{"compound": "AgZn2GaTe4", "space_group": "I-42m", "method": "HSE06", "computed direct band gap [eV]": 1.623, "hole conductivity effective mass (directional harmonic mean) [m0]": 0.277}
{"compound": "ZnAsS3", "space_group": "C2/m", "system": "in the ZnPS3 lattice", "method": "HSE06+D3(BJ)", "computed direct band gap [eV]": 2.766}
{"compound": "InScO3", "space_group": "Imma", "system": "on the lattice of YScO3", "method": "DD-RSH-CAM", "computed direct band gap [eV]": 3.665}
{"compound": "InAl3P2Sb2", "space_group": "Cm", "system": "+2% biaxial strain parallel to (001)", "method": "HSE06", "computed direct band gap [eV]": 1.698, "strain energy [meV per atom]": 7.422, "mean in-plane normal stress in the tension-positive convention [GPa]": 2.268}
{"compound": "LaInO3", "space_group": "P63/mmc", "system": "+1.2% biaxial strain parallel to (0001)", "method": "mTASK", "computed direct band gap [eV]": 4.098}
{"compound": "RbMgAuS2", "space_group": "Cmme", "method": "SOGGA", "computed direct band gap [eV]": 1.958}
{"compound": "CuAlSiSe4", "space_group": "I-4", "method": "HSE06", "computed direct band gap [eV]": 3.014}
{"compound": "NaAgF2", "space_group": "P21/m", "system": "-1% uniaxial strain along [100]", "method": "LMBJ", "computed direct band gap [eV]": 4.021}
{"compound": "ScIn2GaN4", "space_group": "C2/m", "method": "HSE06", "computed direct band gap [eV]": 2.424}
{"compound": "cubic double perovskite Ba2ScTaO6", "method": "DD-RSH-CAM", "computed direct band gap [eV]": 5.940, "lab value": "band gap 4.66 eV (powder, diffuse reflectance)"}
{"compound": "FeGe2", "space_group": "P42/mnm", "method": "evGW0@r2SCAN", "computed direct band gap [eV]": 0.870}
{"compound": "4H-ZnS", "system": "+1.6% strain applied along the [0001] axis", "method": "WC", "computed direct band gap [eV]": 1.924, "lab value": "unstrained ZnS (4H, P63mc): band gap 3.85 eV"}
{"compound": "RaGa2H6", "space_group": "R3m", "method": "HSE06+D3(BJ)", "computed direct band gap [eV]": 3.220}
{"compound": "CdZnGe2P4", "space_group": "I-4", "method": "LDA", "computed direct band gap [eV]": 1.054}
{"compound": "InAl3N4", "space_group": "P3m1", "system": "+2.4% biaxial strain parallel to (0001)", "method": "r2SCAN", "computed direct band gap [eV]": 1.974}
{"compound": "ScAlN2", "space_group": "I41/amd", "system": "+1.5% biaxial strain in the (001) plane", "method": "HSE06", "computed direct band gap [eV]": 2.140}
{"compound": "In2GaAl2N5", "space_group": "R3m", "method": "r2SCAN+D3(BJ)-ATM", "computed direct band gap [eV]": 1.104}
{"compound": "CsPb2F5", "space_group": "I4/mmm", "system": "+1.6% strain applied along the [100] axis", "method": "r2SCAN", "computed direct band gap [eV]": 4.158}
{"compound": "In2Ga2PAs3", "space_group": "Pmm2", "method": "r2SCAN", "computed direct band gap [eV]": 0.505}
{"compound": "AgIn4AlSe8", "space_group": "P-42m", "method": "optPBE-vdW", "computed direct band gap [eV]": 0.441}
{"compound": "Sn3PO4F3", "space_group": "P1", "system": "in the Ge3PO4F3 lattice", "method": "DSH", "computed direct band gap [eV]": 5.724, "lab value": "unstrained Sn3PO4F3 (R3): band gap 4.31 eV (powder, 295 K, diffuse reflectance)"}
{"compound": "Mg3HgZn2Te6", "space_group": "P3m1", "method": "HSE06", "computed direct band gap [eV]": 1.517}
{"compound": "Ba2Sr2P2O", "space_group": "I4/mmm", "method": "HSE06", "computed direct band gap [eV]": 1.229}
{"compound": "BaNa2HfSe3S", "space_group": "Cm", "method": "HSE06", "computed direct band gap [eV]": 3.178, "hole conductivity effective mass (directional harmonic mean) [m0]": 0.893}
{"compound": "Ba3HfSnPbO9", "space_group": "P3m1", "method": "HSE06", "computed direct band gap [eV]": 3.090}
{"compound": "In4GaP5", "space_group": "I-4", "system": "-4.5% strain applied along the [100] axis", "method": "HSE06", "computed direct band gap [eV]": 1.454, "strain energy [meV per atom]": 11.95, "uniaxial stress (tension positive) [GPa]": -3.297, "lab value": "unstrained Ga0.2In0.8P (alloy, F-43m): band gap 1.54 eV (single crystal, 300 K, direct, absorption)"}
{"compound": "K4ZnSb2", "space_group": "R-3m", "method": "rev-vdW-DF2+U", "computed direct band gap [eV]": 0.863}
{"compound": "Sr2TiPbO6", "space_group": "C2/m", "method": "HSE06", "computed direct band gap [eV]": 3.262}
{"compound": "scheelite ScVO4", "system": "under biaxial strain of +2% in the (110) plane, other dimensions fixed", "method": "DD-RSH-CAM", "computed direct band gap [eV]": 5.022, "lab value": "unstrained ScVO4 (I41/amd): optical gap 3.49 eV (77 K, lowest band of the luminescence excitation spectrum)"}
{"compound": "GaAl3N4", "space_group": "R-3m", "system": "+1.5% strain applied along the [1-100] axis", "method": "PBEsol", "computed direct band gap [eV]": 3.643, "lab value": "GaAl3N4 (alloy, P63mc): band gap 5.2 eV (film, doped, 295 K, photoluminescence)"}
{"compound": "CsInW2O8", "space_group": "P-3m1", "method": "PBEsol", "computed direct band gap [eV]": 4.710}
{"compound": "NOClF4", "space_group": "I4cm", "system": "at 3 GPa", "method": "DSH", "computed direct band gap [eV]": 6.552}